Q: What does BEEF-vdW give for TaMo2S5Se [P3m1]?
A: The formation energy is -0.91 eV/atom.

Task: estimate the DFT-PBEsol result for Ag3InCu2Sn2 [Amm2].
Answer: density 9.253 g/cm³, mean distance to the nearest neighbour 2.760 Å, lattice constant a 4.599 Å, lattice constant b 6.327 Å, lattice constant c 9.905 Å and mean distance from the In site to its 12 nearest neighbours 2.957 Å

Task: estimate the HSE12s result for Li2CaOSe [P4/mmm].
Answer: volume 15.3 Å³/atom

Task: estimate the hybrid DFT (HSE06) result for NbIr5Al4 [P4/mmm].
Answer: volume 13.8 Å³/atom

Q: What does PET-OMat-S (machine-learned potential) give for Ca2AgCd [P4/mmm]?
A: The lowest optical phonon at the zone centre (negative if imaginary) is 37.73 cm⁻¹.

Task: estimate the DFT-PBEsol result for V3Al [Pm-3n] (-0.75% uniaxial strain along [110]).
Answer: volume 13.4 Å³/atom

Task: estimate the DFT (r2SCAN) result for AgTlS [P-6m2].
Answer: formation energy -0.29 eV/atom
Experimentally, AgTlS (Pnma) has a formation enthalpy of -72.91 kJ/mol (298 K, EMF).

Q: What does DFT-PBEsol give for Pd3Cu2In [P-6m2]?
A: The theoretical band gap is 0.00 eV.

Q: What does vdW-DF-C09 give for BaZn2AgGe [I4mm] (with the lattice vectors of BaMg2AgGe)?
A: The density of states within about 0.2 eV of the Fermi level is 0.422 states/eV per atom.

Task: estimate the PET-OMat-S (machine-learned potential) result for Ag2HgSnTe4 [I-42m] (remark: without LO-TO splitting).
Answer: highest zone-center phonon frequency 168 cm-1

Q: What does hybrid DFT (HSE06) give for SrAgAsO4 [Cmcm]?
A: The lattice constant a is 6.124 Å, the lattice constant b is 9.712 Å, the lattice constant c is 7.226 Å, the density is 5.168 g/cm³, the mean distance to the nearest neighbour is 1.894 Å and the mean distance from As to its 4 nearest neighbours is 1.690 Å.

Q: What does HISS give for BaMg3La2 [P4/mmm] (-4.5% [110] uniaxial strain)?
A: The theoretical band gap is 0.00 eV.

Q: What does HISS give for ZnIn2SiO6 [R3]?
A: The theoretical band gap is 4.73 eV.

Task: estimate the DFT-PBEsol result for Y2SH4 [R-3m].
Answer: formation energy -1.12 eV/atom

Q: What does PET-OMAD-S (machine-learned potential) give for La3Al [Pm-3m]?
A: The lowest optical phonon at the zone centre (negative if imaginary) is 29.54 cm⁻¹.

Q: What does hybrid DFT (HSE06) give for FeCoPd2P2 [P-4m2]?
A: The density of states within about 0.4 eV of the Fermi level is 0.327 states/eV per atom.